DFT results

GdV3O9 (space group C2/c, No. 15)
functional: r²SCAN+rVV10
bulk modulus B: 24 GPa

Mg8MnIn7F40 (space group C2)
functional: r2SCAN meta-GGA
bulk modulus B: 89 GPa

CaCoTi(PO4)3 (space group R3c, No. 161)
functional: r2SCAN meta-GGA
bulk modulus B: 134 GPa

Sr2Mg2As3 (space group C2/m, No. 12)
functional: r2SCAN meta-GGA
bulk modulus B: 49 GPa

CdI2-type VI2
functional: r²SCAN+rVV10
bulk modulus B: 21 GPa
expt.: bulk modulus = 27.4 GPa

KTlGeTe5 (space group I4/mcm, No. 140)
functional: r²SCAN+rVV10
bulk modulus B: 24 GPa

Pr12Ni6In (space group Im-3, No. 204)
functional: r2SCAN meta-GGA
bulk modulus B: 48 GPa

SrAl4O7 (space group C2/c, No. 15)
functional: r²SCAN+rVV10
bulk modulus B: 116 GPa

Y2MgRh2 (space group P4/mbm, No. 127)
functional: r2SCAN meta-GGA
bulk modulus B: 93 GPa

Zr2Ir (space group I4/mcm, No. 140)
functional: DFT-LDA
bulk modulus B: 149 GPa

Nd2GeS (space group C2/c, No. 15)
functional: r2SCAN meta-GGA
bulk modulus B: 72 GPa

PbBi2S4 (space group Pnma, No. 62)
functional: r2SCAN meta-GGA
bulk modulus B: 34 GPa
expt.: bulk modulus = 43.9 GPa (galenobismutite, single crystal, single-crystal X-ray diffraction)

Hf3ZrN (space group Cm)
functional: r2SCAN meta-GGA
bulk modulus B: 137 GPa

Cd2GeP4 (space group Pnma)
functional: r2SCAN meta-GGA
bulk modulus B: 62 GPa

cubic perovskite SrZrO3
functional: r²SCAN+rVV10
bulk modulus B: 170 GPa
expt.: SrZrO3 (Pnma): bulk modulus = 157 GPa (powder, quoted from McKnight et al. and Knight and Bull)

La2Sn2O7 (space group P21/m, No. 11)
functional: r²SCAN+rVV10
bulk modulus B: 61 GPa
expt.: La2Sn2O7 (Fd-3m): bulk modulus = 183 GPa (powder, synchrotron XRD in diamond anvil cell)